DFT results

YScCF₂ in #156
functional: r²SCAN
rms vibrational amplitude of yttrium along a single axis at T = 298 K: 0.066 Å
rms vibrational amplitude of scandium along a single axis at T = 298 K: 0.075 Å
rms vibrational amplitude of carbon along a single axis at T = 298 K: 0.075 Å
rms vibrational amplitude of fluorine along a single axis at T = 298 K: 0.092 Å

YB12 in Fm-3m
functional: r²SCAN
NN B–B separation: 1.72 Å
NN Y–B separation: 2.78 Å

Li₃Ni₂SbO₆ in #12
functional: r²SCAN+U
average on-site IFC (Li): 44 N/m
average on-site IFC (Ni): 223 N/m
average on-site IFC (Sb): 617 N/m
average on-site IFC (O): 201 N/m

silver fluorosilicate (Ag₂SiF₆) in #12, free holes
functional: HSE06 + SOC
remark: The holes are so heavy that they may hop rather than move in bands, which the calculation assumes
thermoelectric power at 600 K and a carrier density of 1e+18 cm⁻³: 904 μV/K
thermoelectric power at 600 K and a carrier density of 1e+19 cm⁻³: 705 μV/K
thermoelectric power at 600 K and a carrier density of 1e+20 cm⁻³: 507 μV/K
thermoelectric power at 600 K and a carrier density of 1e+21 cm⁻³: 310 μV/K

ReGaSi in #129, mobile electrons
functional: HSE06 + SOC
(S²σ/τ)_max at T = 300 K subject to abs(S) ≥ 100 μV/K: 14 ×10¹⁰ W/(m K² s)

ordered In₀.₅Al₀.₅P in #115
functional: r²SCAN
rms displacement of In along c at 298 K: 0.093 Å
√⟨u_⊥c²⟩ of In at 298 K: 0.094 Å
rms displacement of Al along c at 298 K: 0.089 Å
√⟨u_⊥c²⟩ of Al at 298 K: 0.089 Å
rms displacement of P along c at 298 K: 0.087 Å
√⟨u_⊥c²⟩ of P at 298 K: 0.086 Å

RbAu₃Se₂ in #164
functional: HSE06 + SOC
undoped electrical conductivity over relaxation time at 900 K: 0.00012 ×10¹⁸ per Ω m s

EuHfS3 in Pnma
functional: r²SCAN
rms displacement u_rms of S along [100] at T = 298 K: 0.092 Å
b-axis RMS displacement of S at 298 K: 0.094 Å
rms displacement of S along c at 298 K: 0.097 Å

Cu(BF₄)F in #15
functional: r²SCAN and HSE06
static k value: 4

ScSbTe₃ in #62, at 600 K
functional: r²SCAN+rVV10
median heat-carrier MFP: 6.2 nm
median velocity of the phonons responsible for heat conduction: 1.3 km/s
median phonon scattering time for heat-carrying modes: 5.3 ps

KNp(SO₄)₂ in #2
functional: r²SCAN
remark: without LO-TO splitting
highest-frequency Γ mode without LO–TO splitting: 1221 cm⁻¹

Zr₂NiP₂ in #194
functional: HSE06 + SOC
S (undoped, 300 K): -7 μV/K
S (undoped, 600 K): -16 μV/K
S (undoped, 900 K): -24 μV/K

scandium aluminate (ScAlO₃) in #148, free holes
functional: HSE06 + SOC
thermoelectric power at 600 K and a carrier density of 1e+18 cm⁻³: 871 μV/K
thermoelectric power at 600 K and a carrier density of 1e+19 cm⁻³: 673 μV/K
thermoelectric power at 600 K and a carrier density of 1e+20 cm⁻³: 475 μV/K
thermoelectric power at 600 K and a carrier density of 1e+21 cm⁻³: 278 μV/K

cubic perovskite BZO, free holes
functional: HSE06 + SOC
thermoelectric power at 300 K and a carrier density of 1e+18 cm⁻³: 736 μV/K
thermoelectric power at 300 K and a carrier density of 1e+19 cm⁻³: 538 μV/K
thermoelectric power at 300 K and a carrier density of 1e+20 cm⁻³: 341 μV/K
thermoelectric power at 300 K and a carrier density of 1e+21 cm⁻³: 156 μV/K

ordered In₀.₇₅Ga₀.₂₅P in #215, mobile electrons
functional: r²SCAN + SOC
thermoelectric power at 300 K and a carrier density of 1e+18 cm⁻³: -198 μV/K
thermoelectric power at 300 K and a carrier density of 1e+19 cm⁻³: -76 μV/K
thermoelectric power at 300 K and a carrier density of 1e+20 cm⁻³: -37 μV/K

LaOBr in P4/nmm
functional: r²SCAN
static k value: 15
measured: LaOBr (tetragonal layered, P4/nmm): static permittivity 9 (nanostructure, along c, 300 K, Dirac point shift in dual-gated graphene field-effect devices)